Computed values

LuAl [Pm-3m] was studied in r2SCAN, where its DOS within ~0.4 eV of EF equals 0.405 states/eV per atom and its highest Gamma-point phonon wavenumber of the calculated cell equals 268.9 cm-1. ordered Hf0.5Zr0.5B2 [Pmmm] (superlattice with a 1 + 1 repeat) was studied in MS2, where its DOS within ~0.4 eV of EF equals 0.098 states/eV per atom. Zr3PdAu5Al3 [Imm2] was studied in LDA, where its DOS within ~0.4 eV of EF equals 0.317 states/eV per atom. Within r2SCAN, MgCd2Pd3Zn2 [Immm] is found to have a DOS within ~0.4 eV of EF of 0.261 states/eV per atom, a highest Gamma-point phonon wavenumber of the calculated cell of 261.7 cm-1 and a ΔH_mix relative to Mg3Pd3Zn2 (Immm) and Cd3Pd3Zn2 (Immm) of 1.180 meV/atom. YRuO3 [Pnma] (+2.4% biaxial strain in the (010) plane) was studied in AM05, where its DOS within ~0.4 eV of EF equals 0.617 states/eV per atom, its near-EF spin polarization equals -25.21 % and its maximum spin magnetic moment on a single atom equals 0.598 μ_B. In experiments on unstrained YRuO3 (Pnma), the ordered moment is 0.33 μB (for Ru, 1.7 K, neutron powder diffraction). Within PBEsol+D3(BJ), SrMg6Ga2 [P4/mmm] is found to have a DOS within ~0.4 eV of EF of 0.378 states/eV per atom. Lu2ScSn3O6 [C2/m] was studied in r2SCAN, where its DOS within ~0.4 eV of EF equals 0.121 states/eV per atom, its highest Gamma-point phonon wavenumber of the calculated cell equals 577.4 cm-1 and its ΔH_mix relative to ScSnO2 (R-3m) and LuSnO2 (R-3m) equals 2.898 meV/atom. TiMo3S5Se3 [P3m1] was studied in optB86b-vdW, where its DOS within ~0.4 eV of EF equals 0.527 states/eV per atom. Within PBEsol, Ca2AlF8 [C2/m] (+4.5% shear, axes [100] and [010]) is found to have a DOS within ~0.4 eV of EF of 1.069 states/eV per atom, a ΔE vs. the undeformed cell of 1.272 meV/atom and a shear stress τ of 0.719 GPa. Within r2SCAN+SOC, W3TaSi8 [P4/mmm] is found to have a DOS within ~0.4 eV of EF of 0.171 states/eV per atom. MgHfPd2 [Cmmm] was studied in HISS, where its DOS within ~0.4 eV of EF equals 0.412 states/eV per atom. Sn3Pb3Si4Ge2 [Cm] was studied in SCAN, where its DOS within ~0.4 eV of EF equals 0.066 states/eV per atom. CoGe2 [Cmce] was studied in LDA, where its DOS within ~0.4 eV of EF equals 0.460 states/eV per atom. Within HSE06, HfZrTa2V4Ge4 [I4mm] is found to have a DOS within ~0.4 eV of EF of 0.331 states/eV per atom and a highest Gamma-point phonon wavenumber of the calculated cell of 335.9 cm-1. Mo3As2P [R32] was studied in PBEsol, where its DOS within ~0.4 eV of EF equals 0.454 states/eV per atom, its Hill shear modulus equals 122.0 GPa, its Young's modulus E in the Hill approximation equals 307.3 GPa, its highest Gamma-point phonon wavenumber of the calculated cell equals 362.3 cm-1, its ΔH_mix relative to MoP (P-6m2) and MoAs (P-6m2) equals 17.09 meV/atom and its Voigt-Reuss-Hill Poisson ratio ν_VRH equals 0.260. ordered ScAgAl0.5Ga0.5 [Amm2] was studied in LDA, where its DOS within ~0.4 eV of EF equals 0.676 states/eV per atom. Within r2SCAN, CaInBi2 [C2/m] is found to have a DOS within ~0.4 eV of EF of 0.429 states/eV per atom and a highest Gamma-point phonon wavenumber of the calculated cell of 150.4 cm-1. W6Pb2GeP3 [Cmm2] was studied in r2SCAN, where its DOS within ~0.4 eV of EF equals 0.528 states/eV per atom, its highest Gamma-point phonon wavenumber of the calculated cell equals 386.9 cm-1 and its ΔH_mix relative to W2GeP (P4mm) and W2PbP (P4mm) equals 56.23 meV/atom. ordered WSi1.75Ge0.25 [Imm2] was studied in r2SCAN+SOC, where its DOS within ~0.4 eV of EF equals 0.114 states/eV per atom and its ΔH_mix relative to WSi2 (I4/mmm) and WGe2 (I4/mmm) equals 11.16 meV/atom. Ca2La4Pd3Pt3 [I4/mmm] was studied in r2SCAN+SOC, where its DOS within ~0.4 eV of EF equals 0.527 states/eV per atom. Within PBEsol, Pt2B [Pnnm] is found to have a DOS within ~0.4 eV of EF of 0.314 states/eV per atom, a Hill shear modulus of 64.02 GPa, a Young's modulus E in the Hill approximation of 177.2 GPa, a highest Gamma-point phonon wavenumber of the calculated cell of 601.9 cm-1, a Voigt-Reuss-Hill Poisson ratio ν_VRH of 0.384 and a longitudinal wave velocity of the polycrystalline aggregate of 4.439 km s⁻¹. Within LDA, Hf3TaIn8 [I4/mmm] is found to have a DOS within ~0.4 eV of EF of 0.606 states/eV per atom. Within PBEsol, BaAuSb [I41md] is found to have a DOS within ~0.4 eV of EF of 0.327 states/eV per atom. AlB2-type TaB2 was studied in r2SCAN, where its DOS within ~0.4 eV of EF equals 0.326 states/eV per atom, its direction-averaged Drude plasma frequency equals 9.340 eV, its Drude plasma frequency for light polarized in the basal plane equals 9.196 eV, its ħω_p,c equals 9.622 eV, its bulk resistivity × MFP, directional mean equals 5.746 10⁻¹⁶ Ω m² and its bulk resistivity × MFP, basal plane equals 5.852 10⁻¹⁶ Ω m².